Computed values

Q: What does rSCAN give for hcp Hf in P63/mmc?
A: The DOS near E$_{F}$ (about ±0.2 eV) is 0.729 states/eV per atom.

Task: estimate the optB88-vdW result for SbB$_{3}$N$_{4}$ in Imm2 (constrained to the AlB$_{3}$N$_{4}$ lattice).
Answer: DOS near E$_{F}$ (about ±0.2 eV) 0.361 states/eV per atom

Task: estimate the DFT-PBEsol result for Pb$_{3}$NiP$_{4}$ in I-42m (at 4 GPa).
Answer: DOS near E$_{F}$ (about ±0.2 eV) 0.233 states/eV per atom

Q: What does DFT-r2SCAN give for Ge2C3 in R3m?
A: The DOS near E$_{F}$ (about ±0.2 eV) is 0.151 states/eV per atom.

Q: What does DFT-r2SCAN give for a 2D form of HfSeTe (constrained to the MoSeTe lattice)?
A: The DOS near E$_{F}$ (about ±0.2 eV) is 0.338 states/eV per atom.

Q: What does DFT-PBE give for Co$_{4}$Fe$_{2}$SbSi in R-3m (remark: doubtful)?
A: The DOS near E$_{F}$ (about ±0.2 eV) is 0.610 states/eV per atom.

Q: What does DFT-PBE give for a 2D form of TaPBr?
A: The DOS near E$_{F}$ (about ±0.2 eV) is 0.904 states/eV per atom.

Q: What does DFT-PBEsol give for NbHfLaKO$_{6}$ in F-43m (at 1.5 GPa)?
A: The DOS near E$_{F}$ (about ±0.2 eV) is 0.243 states/eV per atom.

Task: estimate the DFT-PBEsol result for Mo$_{3}$WTaN$_{5}$ in P3m1.
Answer: DOS near E$_{F}$ (about ±0.2 eV) 0.433 states/eV per atom

Task: estimate the rev-vdW-DF2 result for CrSbS3 in P3m1.
Answer: DOS near E$_{F}$ (about ±0.2 eV) 0.441 states/eV per atom, spin polarization P close to the Fermi level 92.13 % and maximum local spin moment 2.883 μ_B
Experiment gives CrSbS3 (Pnma) an ordered moment of 2.37 μB (for Cr, neutron powder diffraction).

Q: What does DFT-PBEsol give for Ti$_{4}$C$_{3}$ in R3m (uniaxial strain ε = -1% along [0001])?
A: The DOS near E$_{F}$ (about ±0.2 eV) is 0.391 states/eV per atom, the strain energy E$_{s}$ is 1.006 meV per atom and the applied uniaxial stress (σ > 0 for tension) is -2.752 GPa.

Q: What does DFT (LDA) give for hexagonal tungsten carbide in P-6m2 (-3% (0001) biaxial strain)?
A: The DOS near E$_{F}$ (about ±0.2 eV) is 0.134 states/eV per atom.

Q: What does LDA (VWN) give for 4H-copper in P6$_{3}$/mmc?
A: The DOS near E$_{F}$ (about ±0.2 eV) is 0.315 states/eV per atom.

Task: estimate the DFT-r2SCAN result for fcc platinum (at 10 GPa).
Answer: DOS near E$_{F}$ (about ±0.2 eV) 1.674 states/eV per atom, average v$_{F}$ 4.479 10⁵ m/s and melting point 2017 K
As measured, Pt (Fm-3m) at ambient pressure has a melting point of 2042 K (CRC Handbook value).

Q: What does WC give for Ni$_{2}$Fe$_{3}$ in C2/m?
A: The DOS near E$_{F}$ (about ±0.2 eV) is 1.134 states/eV per atom, the spin polarization P close to the Fermi level is -38.97 % and the maximum local spin moment is 2.500 μ_B.
When Fe0.6Ni0.4 (alloy, Fm-3m) is measured, the ordered moment is 2.44 μB (polycrystal, for Fe, 298 K, disordered, neutron scattering).

Task: estimate the SCAN result for TaTiSi$_{2}$ in Pmm2.
Answer: DOS near E$_{F}$ (about ±0.2 eV) 0.496 states/eV per atom and average v$_{F}$ 5.368 10⁵ m/s